First-principles data

As6 Ga1 In5 [C222], constrained to the In₅GaSb₆ lattice; PBEsol; computed Eg: 0.00 eV
Ag3 Sc2 [I4/mmm], P = 2.5 GPa; MS2; DOS within ~0.2 eV of EF: 0.600 states/eV per atom
Ba1 H1 P1 Sr1 [P6₃mc]; TASK; conduction-band effective mass: 1.25 m_0
Li2In2STe3 [C2]; r2SCAN+D3(BJ)-ATM; formation energy from the elements: -0.86 eV atom⁻¹
rhombohedral Sb₂Te₃ [R3̄m], sheared by +3.6% between the [11̄00] and [112̄0] axes; vdW-DF2; total energy per atom referenced to zero strain: 3.192 meV per atom; shear stress: 0.748 GPa
Al2 C1 N1 Sc6 [Fm3̄m]; r2SCAN; electron-phonon interaction constant lambda: 0.104; mean free path le of conduction electrons at 300 K: 14.55 nm
Cs3PS3 [R3m]; HSE06; formation energy from the elements: -1.01 eV atom⁻¹
Ba2 Rh2 Zn1 [R3̄m], (0001) in-plane biaxial strain of -1.6%; r2SCAN; lattice strain Δd/d0 of the (0001) planes: 0.298 %
B1 Ga4 Sb5 [Imm2]; HSE06; computed Eg: 0.66 eV
ordered GaP₀.₂Sb₀.₈ [R3m]; PET-OMat-S (machine-learned potential); G_VRH: 29.48 GPa; Hill-averaged Young's modulus: 73.38 GPa; elastic stiffness coefficient c11: 90.92 GPa; elastic stiffness coefficient c12: 28.76 GPa; elastic stiffness coefficient c13: 22.43 GPa; elastic stiffness coefficient c33: 101.5 GPa
F2 K3 N4 Na1 [Cm]; PBEsol; formation energy from the elements: -1.13 eV atom⁻¹
BaPdAgCd [R3m]; LDA+SOC; DOS within ~0.2 eV of EF: 0.458 states/eV per atom; average Fermi velocity: 5.864 10⁵ m/s
KAlS2 [I-42d], on the lattice of KAlSe2; PBEsol (remark: without LO-TO splitting); highest-frequency Γ mode without LO–TO splitting: 393 1/cm
Ir1 Nb1 Si1 [F4̄3m]; r2SCAN; V/N: 17.3 Å³ per atom; vs measured: Ir1 Nb1 Si1 (Pnma): volume 14.76 Å³/atom (diffraction)
ordered PtSe₁.₂Te₀.₈ [P3m1], P = 1.5 GPa; BEEF-vdW; computed Eg: 0.00 eV
L10 NiPd; MACE-MPA-0 (machine-learned potential); max. Γ phonon freq. (computed cell): 199.9 1/cm
Au1 Cs1 Se1 [Cmcm]; PBEsol (remark: without LO-TO splitting); highest-frequency Γ mode without LO–TO splitting: 234 1/cm
Li2CaMgBrCl5 [P1]; PBEsol; computed Eg: 5.13 eV
O1 Zn1 [F4̄3m], [001] axis strained uniaxially by -1.2%; PET-OMAD-S (machine-learned potential) (remark: without LO-TO splitting); highest-frequency Γ mode without LO–TO splitting: 385 1/cm; vs measured: O1 Zn1 (P63mc): highest zone-centre phonon 552 cm⁻¹ (the silent B1 mode, at 10 K, by inelastic neutron scattering, on a single crystal)
Rh2In2Sn [P-3m1]; r2SCAN; a-axis length: 4.456 Å; c-axis lattice parameter: 5.559 Å; mass per unit volume: 9.628 g/cm3; average nearest-neighbor distance: 2.719 Å
Bi1 Cu1 Se1 Te1 [R3̄m]; PBEsol; hole effective mass (harmonic mean over directions): 0.200 m_0
Mg2NiN2 [C2/m], -1.5% biaxial strain in the (001) plane; vdW-DF-cx (remark: doubtful: it relaxed to a cell whose proportions differ from the given one's by over 8%); V/N: 11.7 Å³ per atom
Ta3Nb3S4 [Amm2]; rVV10; formation energy from the elements: -0.72 eV atom⁻¹
NaAl2BiO6 [R3]; r2SCAN (remark: doubtful); hole effective mass (harmonic mean over directions): 2.932 m_0